According to revPBE, the PdCo2Mn(110) surface (space group P4mm, No. 99) (7.8 Å film) has a magnetization M of 1.9 μB/atom. According to PBE, FeNi (space group P-6m2, No. 187) has a magnetization M of 1.6 μB/atom. In the lab, FeNi (alloy, Fm-3m) shows a saturation moment per atom of 1.64 μB (magnetic induction). At the PBE level, ThCr2Si2-type Co2LaP2 (space group I4/mmm, No. 139) shows a magnetization M of 0.2 μB/atom. In experiments on Co2LaP2 (I4/mmm), the saturation moment per atom is 0.16 μB. At the PBEsol level, Ni2Co2Rh (space group Immm, No. 71) shows a magnetization M of 1.1 μB/atom. According to WC, a slab model of the (10-10) surface of TiAgGe (about 12 Å thick (on the ordered crystal's own axes), with Pd for the outermost Ag) has a magnetization M of 0.2 μB/atom. At the r2SCAN level, CuPtCo (space group P3m1, No. 156) shows a magnetization M of 0.7 μB/atom. According to PBE, the TiCo(110) surface (space group Pm-3m, No. 221) (16.6 Å film) has a magnetization M of 0.3 μB/atom. According to PBE, ZnFe2Ge (space group P4/mmm, No. 123) has a magnetization M of 0.4 μB/atom. According to WC, the Co2BaAs2(101) surface (space group I4/mmm, No. 139) (3.7 Å film) has a magnetization M of 0.4 μB/atom. At the LDA level, the VTiO4(010) surface (space group Cmmm, No. 65) (9.7 Å film) shows a magnetization M of 0.2 μB/atom. At the PBEsol level, a (010) film of NiSi (about 8 Å thick, with Co for the outermost Ni) shows a magnetization M of 0.1 μB/atom. At the r2SCAN level, AgCeSb2 (space group P4/nmm, No. 129) shows a magnetization M of 0.2 μB/atom. Measurements on AgCeSb2 (P4/nmm) find a saturation moment per atom of 0.1 μB (tetragonal ZrCuSi2 type, single crystal, 2 K, SQUID magnetometry). According to optB86b-vdW+U, Ni3MgK4F12 (space group Im-3m, No. 229) (remark: not the ground state) has a magnetization M of 0.3 μB/atom. At the revTPSS level, tetragonal ErLiO2 shows a magnetization M of 0.8 μB/atom. According to PBEsol, the (100) surface of CoNiCu (space group Imm2) (6.1 Å film) has a magnetization M of 0.8 μB/atom. According to PBEsol, the (111) surface of Ni (space group Fm-3m) (14.0 Å film) has a magnetization M of 0.6 μB/atom.